Al2TaTi in C2/m, lead atom occupying an aluminum lattice site (Pb_Al) (next to 4 Al, 5 Ta and 3 Ti), 1 in 18 by LDA => energy of substitution 1.6 eV
GaInPt in F-43m, neutral platinum antisite on the gallium site (Pt_Ga), 24-atom cell, from the pure elements by GGA-PBEsol => E_f 0.5 eV
Ga2Al2P3As in Cm by PET-OMat-S (machine-learned potential) => volume per atom 22 Å^3/atom
InN in F-43m by vdW-DF-C09 => volume per atom 16 Å^3/atom; vs experimental value: InN (P63mc): volume = 15.39 Å³/atom (diffraction)